Simulation summary

Y5AuSe4 (I4/m), (100) surface, 13.6 Å film
functional: SevenNet-l3i5 (machine-learned potential)
surface energy γ: 0.6 J m-2

MgCd2Zn3S6 (P3m1), neutral Cd vacancy (site 1 of 2), 48-atom cell, from the pure elements
functional: r2SCAN meta-GGA
remark: doubtful
formation enthalpy: 4.1 eV

ordered In0.5Ga0.5P0.5Sb0.5 (I212121, no. 24), neutral Sb(P), simulation box of 32 atoms
functional: DFT (PBEsol)
calculated energy gap between occupied and unoccupied states: 0.150 eV

cubic antiperovskite Ca3SiO
functional: BEEF-vdW
V/N: 21 Å³ per atom
measured: Ca3SiO (Pnma): volume 20.98 Å³/atom (diffraction)

CuAcF6(11-20) slab (R-3m, no. 166), 7.1-Å-thick slab
functional: vdW-DF2
maximum site-projected spin moment: 1.083 μB

Mg5CaP4(11-20) slab (P-3m1, no. 164), 8.4-Å-thick slab
functional: DFT (PBEsol)
surface energy γ: 1.0 J m-2

In2PdPtBa (P4/nmm, no. 129), neutral Vac(Pd), 30-site supercell, all Δμ = 0 relative to the elemental phases
functional: MACE-MPA-0 (machine-learned potential)
formation enthalpy: 1.0 eV

ordered In0.5Ga1.5NSb(11-20) slab (R3m, no. 160), 5.7-Å-thick slab
functional: PET-MAD-S 1.6 (machine-learned potential)
surface energy γ: 0.3 J m-2

BePbZn6S8 (Cm), neutral S vacancy (site 2 of 8), 32-atom cell
functional: HSE06 hybrid DFT
mean radial displacement of the defect's first coordination shell (positive outward): -0.201 Å
maximum atomic displacement in the host lattice: 0.837 Å

BiAgMg (P4/nmm, no. 129), Ge(Bi), sublattice concentration 1/8
functional: r2SCAN meta-GGA
unit cell dimension a: 4.471 Å
lattice parameter c: 6.881 Å
average distance from the dopant site to its 9 nearest neighbors: 2.888 Å
change in average atomic volume: -2.580 %

B2 TlLa(110) slab, 11.1-Å-thick slab
functional: DFT-LDA
density of states N(E) averaged over approximately EF ± 0.2 eV: 0.955 states/eV per atom

GaAl3As2Sb2 (P3m1), (11-20) surface, 10.4 Å film
functional: PET-OMAD-S (machine-learned potential)
surface energy γ: 0.5 J m-2

Hf2As(10-10) slab (P-62m, no. 189), 6.2-Å-thick slab
functional: DFT (PBEsol)
work function φ: 3.8 eV

α-AuTi, Sn(Ti), sublattice concentration 1/16
functional: r2SCAN meta-GGA
ΔE_sub: 0.9 eV

Sn3Mn2O8 (C2/m, no. 12)
functional: N12
maximum site-projected spin moment: 4.431 μB

CoFe3Mn2 (P3m1, no. 156), Ni(Co), sublattice concentration 1/6
functional: DFT (PBEsol)
unit cell dimension a: 3.943 Å
lattice parameter c: 4.829 Å
average distance from the dopant site to its 8 nearest neighbors: 2.440 Å
change in average atomic volume: 0.319 %

AuSrP(001) slab (P213, no. 198), 9.8-Å-thick slab
functional: HISS
calculated Eg: 0.7 eV

Mo3Ta4(11-20) slab (R3m, no. 160), 11.3-Å-thick slab
functional: SevenNet-0 (machine-learned potential)
surface energy γ: 2.4 J m-2

La2TaN3O (Immm), neutral Ta interstitial, 35-atom cell
functional: HSE06 hybrid DFT
calculated width of the largest electronic gap close to EF: 1.099 eV
calculated energy gap between occupied and unoccupied states: 0.000 eV

W3V2Ti2(10-11) slab (R-3m, no. 166), 3.7-Å-thick slab
functional: PET-OMat-S (machine-learned potential)
surface energy γ: 2.5 J m-2

Nb4Si4Bi3Sb (I4mm, no. 107)
functional: PET-OMat-S (machine-learned potential)
E_f: -0.2 eV/atom

Sr2Ag2In (C2/c), (100) surface, 10.2 Å film
functional: HSE06 hybrid DFT
density of states N(E) averaged over approximately EF ± 0.2 eV: 0.491 states/eV per atom

Nb2WMoC4 (P3m1), (11-20) surface, 7.4 Å film
functional: r²SCAN+SOC
calculated Eg: 0.0 eV

BaPt2Cu2Au (Cccm)
functional: DFT (PBEsol)
bulk modulus B0: 122 GPa